Calculated properties

TiMnSn4 (space group P6222) by r2SCAN => cell volume per atom 21.8 Å³/atom
Rb2NiF5 (space group P4/mmm) by r2SCAN+U => total magnetic moment per atom 0.00 μ_B/atom
KAgVF7 (space group Imma) by r2SCAN+U => spin polarisation of the current along its most favourable direction 0.0 %, maximum altermagnetic spin splitting 0.00 eV, mean altermagnetic band splitting 0.000 eV
T2-molybdenum borosilicide by PBE => bulk elastic modulus 270 GPa [measured: bulk modulus 277 GPa (single crystal, isotropic average of single-crystal elastic constants)]
Yb3BiN (space group Pm-3m) by PBE => cell volume per atom 22.9 Å³/atom
tetragonal Ruddlesden–Popper La4310 by r2SCAN+U (remark: the magnetic order is undecided) => maximum magnetic moment on an individual atom 1.41 μ_B, net magnetization 0.23 T, Fermi-level spin polarization magnitude 100 %, energy advantage of parallel spin alignment over the best alternative arrangement 0.0 meV per magnetic atom
Cs3Pb3Bi (space group R3c) by HSE06 => calculated band gap E_g 1.41 eV
cesium telluride (space group Fm-3m) by r2SCAN => cell volume per atom 60.0 Å³/atom
cobalt oxyhydroxide (space group Pmn2_1) by r2SCAN+rVV10 => calculated direct gap E_g^dir 1.60 eV
Sc2Pt (space group I4/mcm) by r2SCAN => total magnetic moment per atom 0.27 μ_B/atom
NaLiAgSb (space group F-43m) by HSE06 => heat of formation -0.46 eV per atom
CsAg(NO3)2 (space group C2/m) by r2SCAN+rVV10 => calculated band gap E_g 3.03 eV
CsGaO2 (space group C2/c) by HSE06 => calculated direct gap E_g^dir 4.76 eV
RbV2HS2 (space group P4/mmm) by r2SCAN+rVV10 => cell volume per atom 17.8 Å³/atom
RbFe2F7 (space group Pmc21), transition: Néel by r2SCAN+U fit to orders => Weiss temperature θ from a fit to spin-configuration energies -452 K, spin-wave bandwidth (total-energy mapping method) 45 meV, spin-wave velocity (total-energy mapping) 16.7 km/s
Li4SmTl4Pb (space group P4/m) by r2SCAN => density 8.76 g/cm^3, E_hull (compound itself excluded from the hull) 56 meV/atom, DOS at E_F 0.39 per eV per atom
Ba4S3Cl2 (space group R-3m) by HSE06 => calculated direct gap E_g^dir 3.74 eV
Cs2GaBi (space group C2/c) by PBE => calculated band gap E_g 0.00 eV
SrNi5 (space group F-43m) by r2SCAN => total magnetic moment per atom 0.55 μ_B/atom
Cs4Ba2As2Te (space group I4/mmm) by PBE => cell volume per atom 51.0 Å³/atom
La2PdGe6 (space group Cm) by r2SCAN => cell volume per atom 22.3 Å³/atom
Mn3InC (space group Pm-3m) by r2SCAN => heat of formation -0.11 eV per atom
Pr2S3F (space group P2/m) by r2SCAN (remark: 4f moments left out) => total magnetic moment per atom 0.00 μ_B/atom
Ni2Ga3Bi (space group P-3m1), ISPIN = 1 by r2SCAN => heat of formation -0.29 eV per atom
LiBF4 (space group I-42m) by r2SCAN => heat of formation -3.15 eV per atom [measured: LiBF4 (P3121): formation enthalpy -1843 kJ/mol (298.15 K, National Bureau of Standards critical evaluation of thermochemical measurements)]
LuNiAlSi2 (space group I-4m2) by r2SCAN => heat of formation -0.60 eV per atom
rhombohedral bismuth ferrite (space group R3c) by HSE06 => total magnetic moment per atom 0.00 μ_B/atom [measured: BiFeO3 (perovskite): saturation moment per atom 0.01 μB (in a saturating field, 5 K, weak ferromagnetism of canted antiferromagnet, epitaxial film, SQUID magnetometry)]
CsCuHfSe3 (space group Cmcm) by r2SCAN => cell volume per atom 26.7 Å³/atom
RbRu2O5(OH) (space group Imm2) by r2SCAN+rVV10 => spin polarisation of the current along its most favourable direction 0.0 %, maximum altermagnetic spin splitting 0.17 eV, mean altermagnetic band splitting 0.019 eV, altermagnetic (AM) stabilisation energy ΔE = min(E_non-AM) − min(E_AM) 59.4 meV per magnetic atom
MgAl2ZrN4 (space group R-3m) by r2SCAN => heat of formation -1.44 eV per atom
V4NF5 (space group I4_1/amd) by r2SCAN+U => heat of formation -2.22 eV per atom
CuTe2Cl (space group P2_1) by r2SCAN+rVV10 => interlayer slip barrier per unit area 5.29 meV/Å², sliding barrier ΔE_slide (larger value if there are two inequivalent gaps) 5.29 meV/Å²